Calculated properties

compound  symmetry  system  functional  remark  result  expt.
MnFeGe  P6$_{3}$/mmc  external pressure of 9 GPa  WC  -  calculated E$_{g}$ 0.00 eV  -
SrPtH$_{4}$  Immm  sheared by +1.12% between the [001] and [100] axes  HSE06 hybrid DFT  -  CBM effective mass 0.30 m₀  -
Ba$_{2}$Pt$_{2}$Pd$_{2}$P$_{3}$  I-4m2  fixed Ca$_{2}$Pt$_{2}$Pd$_{2}$P$_{3}$ cell  DFT (PBEsol)  -  electronic DOS in a window of about ±0.2 eV centered on the Fermi energy 0.505 states/eV per atom  -
Y4Pt3Ga  Pmm2  +2% biaxial strain in the (001) plane  DFT (PBEsol)  -  cell volume per atom 22.3 Å³ per atom  -
BiNbO$_{4}$  Cmc2$_{1}$  [100] axis strained uniaxially by +1%  HSE06 hybrid DFT  -  calculated E$_{g}$ 3.69 eV  unstrained BiNbO4 (phase not stated): band gap 3.5 eV
C$_{18}$H$_{16}$S$_{2}$  P2$_{1}$/c  -  rVV10  -  lowest q = 0 optical phonon frequency ν$_{opt}$ (minus sign if imaginary) 33.20 cm^-1  -
ScAgV$_{2}$O$_{7}$  C2  [100] axis strained uniaxially by -2.4%  r2SCAN meta-GGA  -  cell volume per atom 13.7 Å³ per atom  -
MgTaIr$_{2}$  Fm-3m  -  r²SCAN+SOC  -  electronic DOS in a window of about ±0.2 eV centered on the Fermi energy 0.801 states/eV per atom  -
K$_{3}$Ag$_{2}$AuAs$_{2}$  P1  -  HSE06 hybrid DFT  -  cell volume per atom 28.4 Å³ per atom  -
Mg$_{3}$S$_{2}$Se  R3m  -  DFT-LDA  -  cell volume per atom 23.1 Å³ per atom  -
Sb$_{3}$Ga$_{4}$P$_{6}$As  R3m  -  r2SCAN meta-GGA  -  cell volume per atom 25.6 Å³ per atom  -
face-centered cubic Pt  -  [001] axis strained uniaxially by -1.2%  HSE06 hybrid DFT  -  calculated E$_{g}$ 0.00 eV  unstrained Pt (Fm-3m): band gap 0 eV (a metal, no gap)
Li2AgF3  P-3m1  at 6 GPa  HSE06 hybrid DFT  -  calculated smallest valence-to-conduction band gap at the same k-point 4.429 eV; m$_{h}$* (harmonic average over directions) 2.480 m₀; median photon energy hν for optical transitions 13.83 eV  -
TaNb10  C2/m  -  r2SCAN meta-GGA  -  electronic DOS in a window of about ±0.4 eV centered on the Fermi energy 1.369 states/eV per atom  -
Cu3ZnAl2  Cmmm  -  r2SCAN meta-GGA  -  cell volume per atom 12.7 Å³ per atom  -
Ni$_{3}$Si  Fm-3m  fixed Fe$_{3}$Si cell  SCAN+rVV10  -  magnetization M 0.00 μB/atom  -
Fe$_{6}$GaIn  P4/mmm  fixed Fe$_{6}$GaAl cell  HSE12s  -  magnetization M 2.21 μB/atom  -
VCoGe  P-43m  -  PET-OMat-S (machine-learned potential)  -  bulk elastic modulus 148 GPa  -
C15 ZrCo2  Fd-3m  +1.5% biaxial strain in the (001) plane, other dimensions held  r2SCAN meta-GGA  without LO-TO splitting  ω$_{max}$(Γ) 281 cm^-1  -
Nb$_{6}$Cr  C2/m  ε$_{biax}$ = +2% in the (010) plane  r2SCAN meta-GGA  -  lattice constant a 10.44 angstrom; unit-cell parameter b 3.157 angstrom; unit-cell parameter c 7.454 angstrom; density 8.344 g/cm³; mean nearest-neighbour distance 2.738 angstrom; minimum distance from Nb to its nearest neighbors 2.697 angstrom  -
C$_{12}$H$_{12}$S$_{4}$  P2$_{1}$/c  external pressure of 4 GPa  TASK  -  m$_{h}$* (harmonic average over directions) 0.663 m₀  -
Sc$_{2}$OS$_{2}$  P4/nmm  +3.6% (001) biaxial strain, out-of-plane dimension fixed  HSE06 hybrid DFT  -  calculated E$_{g}$ 0.93 eV  -
HfCuCd  P-62m  fixed HfCuZn cell  DFT (PBEsol)  -  electronic DOS in a window of about ±0.2 eV centered on the Fermi energy 0.656 states/eV per atom  -
CaY$_{3}$Ga$_{8}$  R3m  -  PET-OMAD-S (machine-learned potential)  -  heat of formation -0.59 eV atom⁻¹  -